Computed values

| Crystal | Symmetry | System | Method | Remark | Result | lab value |
|---|---|---|---|---|---|---|
| AuSbSSe | Amm2 | - | PBEsol | - | volume 21.2 Å³ per atom | - |
| Cd3SnS2Te2 | P4/mmm | - | PET-OMat-S (machine-learned potential) | - | C44 17.41 GPa; Voigt-Reuss-Hill Poisson ratio ν_VRH 0.309; speed of sound (longitudinal, polycrystalline) 3.592 km/s; shear sound speed (polycrystalline) 1.887 km/s; θ_D from elastic constants 211.6 K | - |
| siderite (FeCO3) | - | ferromagnetic | HSE03 | - | magnetic moment per atom 0.80 μB per atom | - |
| ZrO2 | Pca21 | +2% biaxial strain in the (100) plane, other dimensions held | PBEsol | - | average nearest-neighbor distance 2.088 Å; minimum first-shell distance around O 2.060 Å; largest O–ligand distance in the first coordination shell 2.298 Å | - |
| Y2O2Te | I4/mmm | - | PBE0 | - | theoretical band gap 2.56 eV | - |
| Ru2PtNi | P3m1 | under biaxial strain of -1.5% in the (0001) plane | LDA | doubtful: the average over energy may be far from the value at the Fermi level itself, and can even change the other way | electronic density of states near the Fermi level (within about 0.2 eV) 1.301 states/eV per atom | - |
| Co2PBr | R3m | - | SevenNet-l3i5 (machine-learned potential) | without LO-TO splitting | highest-frequency Γ mode without LO–TO splitting 573 cm^-1 | - |
| CdAs2 | I4122 | - | r2SCAN | - | theoretical band gap 0.62 eV | band gap = 1.0 eV (approximate value, crystalline) |
| Ag3Zn3Ga2 | P-6m2 | - | PBEsol | - | mass density 8.780 g cm⁻³; average nearest-neighbor distance 2.782 Å; cell length a 5.650 Å; c 4.510 Å; mean distance between the zinc site and the 12 closest atoms 2.803 Å | - |
| SnPtSe4 | P-3m1 | - | PBE+D3(BJ) | doubtful: the average over energy may be far from the value at the Fermi level itself, and can even change the other way | electronic density of states near the Fermi level (within about 0.2 eV) 0.177 states/eV per atom | - |
| BaCa2S3 | P-3m1 | - | PET-OMat-S (machine-learned potential) | without LO-TO splitting | highest-frequency Γ mode without LO–TO splitting 290 cm^-1 | - |
| ordered Cd0.25Zn0.75S0.25Te0.75 | Pmm2 | - | Stillinger-Weber (force field) | - | volume 27.3 Å³ per atom | - |
| ordered InGa0.5Al0.5O3 | R3 | -1% [0001] uniaxial strain | SevenNet-l3i5 (machine-learned potential) | - | strain energy 0.679 meV/atom; uniaxial stress (tension positive) -1.955 GPa | - |
| γ-TiAl | P4/mmm | - | EAM (force field) | - | volume 17.4 Å³ per atom | - |
| Au5Ag2 | R-3m | under biaxial strain of +0.75% in the (0001) plane | PET-OMAD-S (machine-learned potential) | - | volume 16.9 Å³ per atom | - |
| TiSSe | P63mc | - | PBEsol | doubtful: it includes the strain energy of another functional's geometry | energy relative to the P-6m2 ordering with 0% unlike pairs -15.38 meV/atom | - |
| Ag2Cu3Se4 | P-43m | under biaxial strain of -0.8% in the (001) plane | PBEsol | - | volume 21.0 Å³ per atom | - |
| SiO2 | Fd-3m | - | HSE06@PBE | - | theoretical band gap 7.21 eV | SiO2 (amorphous, fused silica): band gap = 9.0 eV (298 K) |
| zinc-blende GaN | - | (001) biaxial strain, ε_∥ = +2.4%, ε_⊥ = 0 | PBE | - | strain energy 15.52 meV/atom; avg. in-plane stress (+ = tension) 8.226 GPa | - |
| Mg3SeTe2 | P3m1 | - | HSE06 | - | theoretical band gap 2.65 eV | - |
| In3Ga2P2As3 | R3m | +1% biaxial strain in the (0001) plane | r2SCAN | - | volume 25.5 Å³ per atom | - |
| Nb3Ta3PtAl | R3 | (0001) biaxial strain, ε_∥ = +2.25%, ε_⊥ = 0 | LAK | - | electronic density of states near the Fermi level (within about 0.2 eV) 1.093 states/eV per atom | - |
| MgBiVO5 | P21/c | (001) biaxial strain, ε_∥ = +2.4%, ε_⊥ = 0 | PBEsol | doubtful | direction-averaged hole mass m_h (harmonic mean) 2.148 mₑ | - |
| In3AlAs4 | P1 | Cm order with 42% unlike pairs | LAK | - | theoretical band gap 1.03 eV | - |
| Ca6ZrO8 | Fm-3m | - | PBEsol | - | volume 14.3 Å³ per atom | - |
| Y2SiGeO7 | Cm | - | MACE-MPA-0+D3(BJ) (machine-learned potential) | without LO-TO splitting | highest-frequency Γ mode without LO–TO splitting 969 cm^-1 | - |
| rhombohedral graphite (C) | R-3m | input structure: variant 1 in space group R-3m | LDA | - | bulk elastic modulus 173 GPa | C (diamond, Fd-3m): bulk modulus = 443 GPa |
| delta-TaN | - | - | WC | doubtful | mean Fermi speed 9.415 10⁵ m/s | - |
| ordered LaW0.5Mo0.5N3 | Pmm2 | at 5 gigapascals | PBE | - | volume 13.0 Å³ per atom | - |
| CoCu | R-3m | - | PBEsol | - | volume 10.9 Å³ per atom | - |
| ordered HfSn0.5Si0.5O4 | Imm2 | - | PBE0@PBE | - | theoretical band gap 5.16 eV | - |
| tetragonal BaTiO3 | - | - | PBE | - | relative total energy (Pm-3m phase taken as zero) -11.60 meV/atom | - |